First-principles data

We ran r2SCAN+U on double perovskite La₂NiPtO₆ and found that its enthalpy of formation is -2.46 eV per atom. We ran HSEsol on Cs₂AgI₃ [Pnma] and found that its enthalpy of formation is -1.27 eV per atom. When HgAuSBr [Pnma] is calculated with r2SCAN+rVV10, the enthalpy of formation is -0.23 eV per atom. We ran DFT (PBE) on Na₅Co₂H₁₃ [Amm2] and found that its theoretical density is 2.07 g/cm^3, its formation energy with respect to competing phases is 0 meV per atom and its E_coh per atom is 2.43 eV per atom. We ran DFT (PBE) on Na₃VSe₄ [I4̄3m] and found that its theoretical density is 3.58 g/cm^3, its formation energy with respect to competing phases is -26 meV per atom and its E_coh per atom is 3.29 eV per atom. When tetragonal rubidium hexaiodotellurate is calculated with HSE06 hybrid DFT, the calculated VBM–CBM gap is 1.97 eV. In experiments on it, the optical gap is 1.46 eV (300 K, diffuse reflectance). We ran r2SCAN+rVV10 on Cs2TlBiSb2 [Cmcm] and found that its enthalpy of formation is -0.42 eV per atom. We ran r2SCAN+rVV10 on RbNi₂F₆ [P3̄1m] and found that its theoretical density is 3.81 g/cm^3.